Calculated properties

Calculations on cubic Rb2TlHgF6 (Fm-3m, #225) with DFT (r2SCAN) yield an E_f of -2.24 eV per atom. Calculations on tetragonal W2Os4GaSb (P4/mmm, #123) with DFT (r2SCAN) yield a mass per unit volume of 17.99 g/cc, a formation energy with respect to competing phases of 414 meV atom⁻¹, a cohesive energy (E_coh) of 6.40 eV per atom and a density of states at the Fermi energy of 0.59 per eV per atom. With DFT (r2SCAN), we obtain for O3-NaCrO2 (R-3m, #166) a site magnetic moment (max.) of 2.41 μ_B, a spontaneous magnetization of 0.00 T and an energy of the lowest non-ferromagnetic order relative to the ferromagnetic state of -31.9 meV per magnetic atom. With DD-r2SCANH with spin-orbit coupling, we obtain for Sb2SeS2 (P21) a calculated energy band gap of 1.93 eV. When Sb2SeS2 (alloy, Pnma) is measured, the band gap is 1.42 eV (film, optical transmission). Calculations on LiRhZr2S6 (R-3) with r2SCAN+rVV10 yield a mass per unit volume of 4.01 g/cc, a formation energy with respect to competing phases of 58 meV atom⁻¹ and a cohesive energy (E_coh) of 5.22 eV per atom. With a test of r2SCAN+U's magnetic order (no splitting calculated), we obtain for orthorhombic Ca2BiCrO6 (Cmc21, #36) an average altermagnetic splitting ⟨ΔE⟩ from HSE06 of 0.000 eV. Calculations on rhombohedral MgSO3·6H2O (R3, #146) with r2SCAN+rVV10 yield an average volume per atom of 8.6 Å3/atom. As measured, it has a volume of 8.81 Å³/atom (diffraction). Calculations on tetragonal CaO6 (I-42d, #122) with DFT (r2SCAN) yield an E_f of -0.74 eV per atom. Calculations on hexagonal BiTiS2 (P63/mmc, #194) with DFT (r2SCAN) yield a G-modulus of 22 GPa and a modulus of elasticity in tension of 59 GPa. Calculations on Tl2PtF6 (Fm-3m) with hybrid DFT (HSE06) yield a net spin moment of 0.00 μ_B/atom. Calculations on triclinic CsAgAs2O6 (P1, #1) with hybrid DFT (HSE06) yield a calculated energy band gap of 3.40 eV. With DFT (r2SCAN), we obtain for CH3PCl3 (P1) an E_f of -0.53 eV per atom. Calculations on orthorhombic BN (Imm2, #44) with hybrid DFT (HSE06) yield a calculated energy band gap of 2.87 eV. In the lab, BN (hexagonal, P63/mmc) shows a band gap of 6.0 eV. Calculations on rhombohedral Ti2Co3Si2 (R3m, #160) with DFT (r2SCAN) yield a site magnetic moment (max.) of 0.92 μ_B, a spontaneous magnetization of 0.13 T, an abs(P(E_F)) of 100 % and an energy of the lowest non-ferromagnetic order relative to the ferromagnetic state of 17 meV per magnetic atom. With DFT (r2SCAN), we obtain for hexagonal La5Bi3Br (P63/mcm, #193) a net spin moment of 0.00 μ_B/atom. With hybrid DFT (HSE06), we obtain for monoclinic TlSrPbTaO6 (P21, #4) a calculated energy band gap of 3.10 eV.